Calculations on monoclinic LiCo2S2O2 (Cm) (+1.6% biaxial strain in the (001) plane) with DFT (PBEsol) yield a maximum distance from S to its first-shell neighbors of 2.420 angstrom and a strain along the (001) plane normal of -1.717 %.
Calculations on rhombohedral H2TiTeO6 (R-3) with DFT (r2SCAN) yield a m_e* of 1.28 mₑ.
With DFT (PBEsol), we obtain for T1-phase NaNbO3 (-1.5% biaxial strain in the (001) plane) (remark: doubtful) a harmonic mean of the directional hole effective masses of 1.739 mₑ.
Calculations on monoclinic Ga2In2PAs3 (Cm) with DFT (PBEsol) yield an average of the 4 shortest interatomic distances from the In site of 2.579 angstrom.
Calculations on NbWTa2S3Te3Se2 (P3m1) (-3% biaxial strain in the (0001) plane) with DFT (r2SCAN) yield a calculated energy gap of 0.00 eV.
Calculations on rhombohedral ScInO3 (scandium indium oxide) (R-3) with hybrid DFT (HSE06) yield a calculated minimum direct band gap of 4.615 eV.
Calculations on Ta3NbAs3P (C2) (+2.4% biaxial strain in the (001) plane) with SCAN yield an average volume per atom of 17.3 Å^3/atom.
Calculations on trigonal GeC (P3m1) (-4.5% biaxial strain in the (0001) plane) with GFN1-xTB (tight binding) yield an energy difference ΔE with respect to the unstrained lattice of 66.25 meV atom⁻¹ and an average of the two in-plane principal stresses (tension taken as positive) of -20.41 GPa.
With DFT (PBEsol), we obtain for orthorhombic Ru2CuNi intermetallic (Pmmm) a density of states within about 0.2 eV of the Fermi energy of 1.157 states/eV per atom and an avg. Fermi velocity v_F of 3.348 10⁵ m/s.
With DFT (PBE), we obtain for orthorhombic PdNi3 intermetallic (Cmmm) a magnetization M of 0.57 μB per atom. In experiments on Ni0.75Pd0.25 (alloy, Fm-3m), the saturation moment per atom is 0.59 μB.
With DFT (PBEsol), we obtain for orthorhombic VPtNi intermetallic (Pmmm) a formation energy of -0.45 eV per atom.
Calculations on tetragonal BaTiO3 (P4mm) with HSEsol yield a calculated minimum direct band gap of 3.777 eV. In experiments on it, the smallest direct gap is 3.05 eV (298 K, optical absorption).